According to hybrid DFT (HSE06), SnAsSe (space group Pnna) has a theoretical direct gap Eg,dir of 2.088 eV.

According to hybrid DFT (HSE06), Ge2MgSSe2 (space group P-3m1) has a theoretical band gap of 0.86 eV.

According to PET-OMat-S (machine-learned potential), Cd2Zn4SeTe5 (space group P3m1) has a lowest zone-center optical phonon frequency (negative if imaginary) of 21.80 cm⁻¹.

At the MN15-L level, CsTlIn2Cl4 (space group P2/m) (remark: doubtful) shows a directional harmonic mean hole mass ⟨1/mh*⟩⁻¹ of 1.498 m_0.

At the HSE06+D3(BJ) level, HfSeHBr (space group R3m) shows a theoretical direct gap Eg,dir of 3.036 eV.

According to hybrid DFT (HSE06), VPd6In (space group P4/mmm) (remark: without LO-TO splitting) has a highest phonon wavenumber at q = 0 (without LO–TO splitting) of 218 cm⁻¹.

According to DFT (r2SCAN), FrRb2NbTe4 (space group I-42m) has a directional harmonic mean hole mass ⟨1/mh*⟩⁻¹ of 0.914 m_0.

According to MACE-MPA-0 (machine-learned potential), anti-Ruddlesden-Popper Sr4Sb2O (space group I4/mmm) has a lowest zone-center optical phonon frequency (negative if imaginary) of 63.96 cm⁻¹.

At the DFT (PBEsol) level, Cd4ZnGaN2 (space group P-6m2) (remark: without LO-TO splitting) shows a highest phonon wavenumber at q = 0 (without LO–TO splitting) of 341 cm⁻¹.

According to rVV10, C6H5FN2O2 (space group P21/c) has a theoretical direct gap Eg,dir of 2.328 eV.

According to MACE-MPA-0 (machine-learned potential), Sr2CuN2O8 (space group C2/m) has a cell volume per atom of 13.8 Å³ per atom.

At the MACE-MPA-0 (machine-learned potential) level, Ba4CoAu (space group C2/m) shows a formation energy of -0.05 eV per atom.

According to DFT (r2SCAN), Ba2Sc2O5 (space group P4/mmm) has a Voigt–Reuss–Hill shear modulus of 49.92 GPa, an E_Hill of 130.9 GPa, a C11 of 177.1 GPa, a C12 of 139.8 GPa and a C13 of 66.35 GPa.

According to DFT (PBEsol), VMnFeMg (space group P42/mmc) (remark: doubtful) has an electronic DOS in a window of about ±0.4 eV centered on the Fermi energy of 0.759 states/eV per atom, a spin polarisation of the electronic states near the Fermi level of -56.20 %, a highest spin magnetic moment among all atomic sites of 2.119 μ_B and a ΔE relative to the F-43m configuration of 13.91 meV atom⁻¹.

At the hybrid DFT (HSE06) level, K2ZrTaS6 (space group Fm-3m) shows a Poisson's ratio (Hill) of 0.278, a polycrystalline longitudinal sound velocity of 5.946 km/s, a polycrystalline transverse sound velocity of 3.295 km/s and a Debye temperature ΘD from the average sound velocity of 379.4 K.

According to DFT (PBEsol), LuSb2O4Cl (space group P4/mmm) has a lowest zone-center optical phonon frequency (negative if imaginary) of 73.14 cm⁻¹.

According to SevenNet-0 (machine-learned potential), Sc6AlGaO (space group P4/nmm) has a formation energy of -1.01 eV per atom.

According to WC, LuNbCo4 (space group F-43m) has an electronic DOS in a window of about ±0.2 eV centered on the Fermi energy of 1.304 states/eV per atom.

According to DFT (LDA), NbNi3 (space group Pmmn) ([010], [100] shear strain component = +0.75%) has a theoretical band gap of 0.00 eV.

According to rVV10, C30H18 (space group C2/c) (pressurized to 8 GPa) has a me* of 0.73 m_0.

According to DFT (LDA), Heusler TiCo2Al (under uniaxial strain of +3% in the [001] direction) (remark: doubtful) has a ΔE vs. the undeformed cell of 1.005 meV atom⁻¹ and an axial stress under uniaxial loading (tensile positive) of 0.473 GPa.

At the HSE06+D3(BJ) level, As10Te3 (space group R-3m) shows an electronic DOS in a window of about ±0.4 eV centered on the Fermi energy of 0.121 states/eV per atom.

According to DFT (r2SCAN), Cu8Ga (space group I4/mmm) (under uniaxial strain of -1% in the [001] direction) has an a-axis length of 7.664 angstrom, a unit-cell edge length c of 3.611 angstrom, a mass density of 9.052 g/cm³, a mean nearest-neighbor separation of 2.532 angstrom, a shortest Cu–X distance (X in the first shell) of 2.526 angstrom and a maximum first-shell Cu–neighbour separation r_max of 2.578 angstrom.

At the TM level, SnSe (space group P63/mmc) shows a formation energy of -0.40 eV per atom. Experimentally, SnSe (Pnma) has a formation enthalpy of -88.7 kJ/mol, or -0.46 eV/atom (298.15 K).

At the DFT (PBEsol) level, Nb4Ta3Mo2 (space group P-3m1) (at 2 GPa) (remark: doubtful) shows an electronic DOS in a window of about ±0.2 eV centered on the Fermi energy of 0.968 states/eV per atom.

At the DFT (r2SCAN) level, Mn3P (space group P6322) (remark: not the ground state; doubtful) shows a cell volume per atom of 15.0 Å³ per atom. In the lab, Mn3P (I-4) shows a volume of 12.13 Å³/atom (diffraction).

According to PBEsol+DMFT, Ta2CoAl3 (space group P63/mmc) has a maximum long-time d-shell magnetic moment in the paramagnetic phase of 0.274 μ_B, a maximum equal-time d-shell moment of 1.404 μ_B and a mass enhancement m*/m of 1.235.

According to DFT (LDA), V4AlSn (space group I422) (lattice fixed to that of Ta4AlSn) has an electronic DOS in a window of about ±0.2 eV centered on the Fermi energy of 1.021 states/eV per atom.

At the DFT (PBEsol) level, MnFe3Co3Pt (space group P4mm) (-2% biaxial strain in the (001) plane) (remark: not the ground state) shows an electronic DOS in a window of about ±0.2 eV centered on the Fermi energy of 1.157 states/eV per atom, a spin polarisation of the electronic states near the Fermi level of 7.27 %, a highest spin magnetic moment among all atomic sites of 2.879 μ_B, a M_orb for the most magnetic atomic species of 0.095 μ_B, a ΔE vs. the undeformed cell of 8.073 meV atom⁻¹ and a mean in-plane normal stress in the tension-positive convention of -5.849 GPa.

At the r2SCAN-L level, BaMnOsO6 (space group P312) (remark: doubtful: it includes the strain energy of another functional's geometry) shows a formation energy of -1.90 eV per atom.

At the DFT (PBEsol) level, Y8AlSb3Te4 (space group R-3m) shows an electronic DOS in a window of about ±0.4 eV centered on the Fermi energy of 0.366 states/eV per atom.

According to hybrid DFT (HSE06), Sc3In3WO12 (space group R3) has a theoretical direct gap Eg,dir of 4.572 eV.